Simulation summary

RS-DDH predicts that BaLa$_{2}$SnO$_{6}$ in R3 has a calculated min. direct gap of 5.773 eV. LDA predicts that CsMgP in P4/nmm has a calculated min. direct gap of 1.231 eV. HSE06 gives Ag2HPS4 in P1 a calculated min. direct gap of 2.905 eV. revM11 gives PbFCl-type SrFI a calculated min. direct gap of 10.06 eV. B3LYP gives Ba$_{2}$SrCl$_{6}$ in P$\bar{6}$2m (+1.5% [1$\bar{1}$00]/[0001] shear strain) a calculated min. direct gap of 6.097 eV. LDA predicts that SnPtS3Se in Cm (+3% uniaxial strain along [001], other dimensions held) has a calculated min. direct gap of 0.928 eV. DD-r2SCANH gives Zn$_{2}$SSe in P3m1 (1 GPa) a calculated min. direct gap of 3.111 eV. Measurements on unstrained KTaO3 (Pm-3m) find a smallest direct gap of 4.35 eV (single crystal, spectroscopic ellipsometry). PBEsol gives potassium tantalum oxide in Pm$\bar{3}$m (+1.5% strain along [110], no Poisson relaxation) a calculated min. direct gap of 2.628 eV. HSE06 predicts that Sn$_{3}$Pb$_{5}$O$_{12}$ in P1 (+0.5% equibiaxial strain in (001)) has a calculated min. direct gap of 1.798 eV. WC predicts that CuHg$_{2}$BSe$_{2}$S$_{2}$ in Pmn2$_{1}$ has a calculated min. direct gap of 0.205 eV. HSE06 gives CdHgZn$_{3}$Te$_{5}$ in R3m a calculated min. direct gap of 1.214 eV. LDA predicts that Si$_{3}$GeTe$_{4}$I$_{4}$ in P1 (-1.5% equibiaxial strain in (010)) has a calculated min. direct gap of 0.541 eV. As measured, MgBi2O6 (P42/mnm) has a band gap of 1.8 eV (powder, optical band gap). HSE06 gives MgBi$_{2}$O$_{6}$ in P$\bar{3}$1m a calculated min. direct gap of 1.756 eV. PBE0 predicts that MgPb$_{4}$Se$_{5}$ in C2/m has a calculated min. direct gap of 1.879 eV. DSH predicts that Al$_{2}$S$_{2}$IBr in Cm (+1.2% [010]/[100] shear strain) has a calculated min. direct gap of 4.036 eV. DD-RSH-CAM predicts that Cd$_{3}$STe$_{2}$ in Imm2 (-3% equibiaxial strain in (001)) has a calculated min. direct gap of 1.564 eV. mBEEF gives SrAg2Te2 in P-3m1 a calculated min. direct gap of 1.366 eV. HSE06 predicts that LaSbO4 in Cmmm has a calculated min. direct gap of 2.879 eV and a harmonic average of the effective mass of holes over crystal directions of 1.026 m_e. mBJ predicts that Al$_{4}$AsSb$_{3}$ in P3m1 (+1.5% axial strain in the [0001] direction) has a calculated min. direct gap of 0.912 eV. optB88-vdW gives In$_{2}$Al$_{3}$As$_{3}$P$_{2}$ in Imm2 (2 GPa) a calculated min. direct gap of 1.211 eV. r2SCAN predicts that MgScNO in P4/mmm (3 GPa) has a calculated min. direct gap of 1.251 eV. mBJ gives LiCuGa$_{2}$Se$_{4}$ in I$\bar{4}$2m (+0.5% axial strain in the [100] direction) a calculated min. direct gap of 1.235 eV. WC gives Sr$_{2}$PI in P$\bar{3}$m1 (at the lattice parameters of Ba$_{2}$PI) a calculated min. direct gap of 1.565 eV. vdW-DF-C09 gives Tl2TeCl2Br4 in I4/m a calculated min. direct gap of 2.065 eV. As measured, unstrained SnS (orthorhombic, Pnma) has a smallest direct gap of 1.3 eV. r2SCAN gives α-stannous sulfide (-1.2% equibiaxial strain in (010)) a calculated min. direct gap of 1.406 eV. PBE0 gives TeSe$_{2}$ in C2/m a calculated min. direct gap of 2.054 eV. HSE06 gives CsCaP in P4/nmm (2 GPa) a calculated min. direct gap of 2.553 eV. WC predicts that InGa3P2As2 in R3m (+2.25% shear strain between [0001] and [1-100]) (remark: doubtful: the gap is so narrow that the bands may be crossed or inverted) has a calculated min. direct gap of 0.110 eV. r2SCAN+D3(BJ)-ATM gives barium aluminum tantalate in Fm$\bar{3}$m a calculated min. direct gap of 4.157 eV. WC gives RbK2LaBr6 in R3 (-0.5% biaxial strain in the (0001) plane) a calculated min. direct gap of 4.177 eV. sX-LDA predicts that In$_{4}$As$_{2}$PSb in I$\bar{4}$ has a calculated min. direct gap of 0.279 eV. LDA predicts that B5P4Sb in Imm2 has a calculated min. direct gap of 0.622 eV.